Computed values

We ran r²SCAN+rVV10 on the (010) surface of LiPbP3O9 [P-1] and found that its γ<sub>surf</sub> is 0.49 J m⁻².
When BaPo [Fm-3m, #225] is calculated with derived from AMSET without the carriers' screening of phonons (r²SCAN's bands fitted to HSE06's, with spin-orbit coupling), and from the phonons' Boltzmann equation (r²SCAN), the ZT_max (n-type, T = 900 K, κ<sub>ph</sub> scaled from 300 K) is 0.529.
When CdInAlTe<sub>4</sub> [I-4, #82] is calculated with HSE06+D3, the computed E<sub>g</sub> (direct) is 2.12 eV, the theoretical density is 5.70 g/cm^3 and the formation energy ΔE<sub>cp</sub> relative to the most competing phases is -5 meV atom⁻¹.
We ran r²SCAN+rVV10, from the Fermi surface on NaCl-type CdTe and found that its average unscreened plasma frequency is 3.27 eV.
When the (1 7 0) surface plane of PrSn<sub>2</sub> [Cmmm, #65] is calculated with r2SCAN meta-GGA (remark: perhaps lowered by a distortion), the γ<sub>surf</sub> is 0.57 J m⁻².
When Ti<sub>3</sub>SnO [Pm-3m, #221] is calculated with r2SCAN meta-GGA, the max. atomic moment is 0.64 μ_B, the saturation magnetization is 0.52 T, the unsigned degree of spin polarisation at E<sub>F</sub> is 9 % and the energy gain of the FM state over the most stable alternative spin configuration is 10 meV per magnetic atom.
When MoSb2O6 (P-1) is measured, the volume is 14.05 Å³/atom (diffraction). When MoSb<sub>2</sub>O<sub>6</sub> [P-1, #2] is calculated with r²SCAN+rVV10, the volume per atom is 13.9 Å^3/atom.
We ran r2SCAN meta-GGA on FePt<sub>2</sub> [I4<sub>1</sub>/amd, #141] and found that its theoretical density is 17.09 g/cm^3, its formation energy ΔE<sub>cp</sub> relative to the most competing phases is 5 meV atom⁻¹, its cohesion energy is 5.65 eV atom⁻¹ and its density of states at the Fermi level is 0.65 per eV per atom.
When Ni<sub>6</sub>O<sub>7</sub> [P-1, #2] is calculated with r2SCAN meta-GGA (remark: the magnetic order is undecided), the max. atomic moment is 1.58 μ_B, the saturation magnetization is 0.00 T and the energy gain of the FM state over the most stable alternative spin configuration is -93 meV per magnetic atom.
We ran r2SCAN meta-GGA on Cu3ScS3 [R-3] and found that its volume per atom is 16.2 Å^3/atom.
We ran r2SCAN meta-GGA on the (21-30) surface plane of α-Al<sub>4</sub>SiC<sub>4</sub> and found that its γ<sub>surf</sub> is 1.97 J m⁻².
We ran r2SCAN meta-GGA on ordered Sc<sub>1.5</sub>Al<sub>0.5</sub>N [Cmcm, #63] and found that its E<sub>form</sub> is -1.58 eV atom⁻¹.
When Cu<sub>2</sub>ZnGeTe<sub>2</sub>S<sub>2</sub> [P1, #1] (temperature: 300) is calculated with r²SCAN+rVV10, the highest principal lattice thermal conductivity (LTC) at 300 K from an r2SCAN phonon BTE calculation is 7.10 W/(m·K), the Tr(κ<sub>L</sub>)/3 of the isotopically pure material at 300 K (BTE, r2SCAN functional) is 6.87 W/(m·K), the r2SCAN+rVV10 four-phonon scattering fraction for heat-carrying modes at 300 K is 12.2 %, the MFP below which phonons contribute 50% of κ<sub>lat</sub> at 300 K (r²SCAN, BTE) is 123.3 nm, the a-axis lattice thermal conductivity at 300 K (r2SCAN, phonon BTE) is 6.73 W/(m·K) and the phonon thermal conductivity along b at 300 K from r²SCAN Boltzmann transport calculations is 6.58 W/(m·K).
We ran r2SCAN meta-GGA on Ti<sub>7</sub>Sn<sub>3</sub>O<sub>20</sub> [Cmmm, #65] and found that its magnetization M is 0.00 μB/atom.
We ran r²SCAN+rVV10 on Li<sub>2</sub>SrBr<sub>4</sub> [C2/m, #12] and found that its shear modulus is 5 GPa and its Young's modulus (Y) is 14 GPa.
We ran r²SCAN+rVV10 on ZnAl<sub>10</sub>O<sub>16</sub> [R3m, #160] and found that its compression modulus is 215 GPa.